Computed values

compound	space group	system	theory	remark	formation energy from the elements [eV per atom]	experiment
ScPb2TaO6	P4/mmm	started as Pmmm	DFT (r2SCAN)	-	-2.58	-
AuAg2Sb2	Aea2	-	DFT (r2SCAN)	doubtful: it includes the strain energy of another functional's geometry	0.14	-
Ga2CCl2	P-3m1	-	r²SCAN+rVV10	-	-0.36	-
Ga2BN2Sb	P3m1	-	LAK	doubtful: it includes the strain energy of another functional's geometry	0.01	-
NaRbNbSe2	P3m1	-	PET-OMat-S (machine-learned potential)	-	-0.61	-
Ba3CaF8	Pm-3m	-	PET-MAD-S 1.6+D3(BJ) (machine-learned potential)	-	-4.23	-
SnSiC2	R3m	-	LAK	-	0.40	-
PbSi4CGe4	Imm2	-	MACE-MPA-0 (machine-learned potential)	-	0.27	-
Co2Pd2SiGe	P3m1	-	DFT (PBEsol)	-	-0.34	-
Ti2W2C3N	Fmm2	-	MACE-MPA-0 (machine-learned potential)	-	-0.37	-
Ba2CuTe3	P-6	-	DFT (PBE)	-	-0.83	-
InAlS3	P63/mmc	-	AM05	doubtful: it includes the strain energy of another functional's geometry	-0.67	-
Ta5CrN6	P-31m	-	DFT-LDA	doubtful: it includes the strain energy of another functional's geometry	-1.50	-
InScAsI	P-6m2	-	DFT (PBE)	doubtful: it includes the strain energy of another functional's geometry	-0.64	-
YAlO3	R32	-	vdW-DF-cx	-	-3.34	YAlO3 (perovskite, Pnma): formation enthalpy = -1813.4 kJ/mol (298 K)
NbNi	P-6m2	-	DFT (PBE)	doubtful: it includes the strain energy of another functional's geometry	0.07	NbNi (phase not stated): formation enthalpy = -45.2 kJ/mol
W4PBr	P4mm	-	DFT (PBE)	doubtful: it includes the strain energy of another functional's geometry	0.15	-
TiSnO4	Cmmm	-	DFT (PBEsol)	-	-2.44	-
BiSc2InN4	P4/mmm	-	WC	doubtful: it includes the strain energy of another functional's geometry	-0.66	-
W2Mo2Se7Te	Pm	-	r²SCAN+D3(BJ)	-	-0.61	-
Heusler FeCo2Ge	Fm-3m	-	DFT (r2SCAN)	-	-0.23	formation enthalpy = -46.39 kJ/mol (powder, 298 K, high-temperature direct synthesis calorimetry)
PtNi3Cu2Al4	P3m1	-	DFT (PBE)	-	-0.41	-
BaMgS2O7	Ama2	-	SevenNet-0+D3(BJ) (machine-learned potential)	-	-1.90	-
PbGe15	P3m1	-	rSCAN	doubtful: it includes the strain energy of another functional's geometry	0.08	-
Mo2Ga3	P4/m	-	PET-OMat-S (machine-learned potential)	-	0.01	-
Al3As2Sb	Imm2	-	PET-MAD-S 1.6 (machine-learned potential)	-	-0.47	-
ScSi2NbO8	I-4m2	-	DFT (PBEsol)	-	-3.00	-
YGaAl2N4	P3m1	-	revPBE	-	-0.86	-
BN	Fmm2	-	DFT-LDA	doubtful: it includes the strain energy of another functional's geometry	-1.54	BN (phase not stated): formation enthalpy = -252.4 kJ/mol (298 K)
Sn2W2S7Se	Pm	-	DFT (PBE)	doubtful: it includes the strain energy of another functional's geometry	-0.26	-
InB2N3	Amm2	-	rev-vdW-DF2	-	-0.40	-
Tl2ClBr	R-3m	-	PET-OMat-S (machine-learned potential)	-	-1.09	-